* perovskite RhLaO3: MS2 volume 12 Å3/atom; vs experiment: volume = 12.43 Å³/atom (294 K, diffraction)
* alpha-La2S3: RPBE cell length a 7.723 Å, unit-cell parameter b 4.192 Å, unit-cell edge length c 16.061 Å; vs experiment: a = 7.66, b = 4.22, c = 15.95 Å (diffraction, on the paper's own axes)
* AsI3 (#148): DFT-r2SCAN binding energy per atom relative to free atoms 1.86 eV per atom; vs experiment: cohesive energy = 1.76 eV per atom (heats of formation)
* ZrI3 (#59): rVV10 volume 38 Å3/atom; vs experiment: ZrI3 (P63/mcm): volume = 37.78 Å³/atom (diffraction)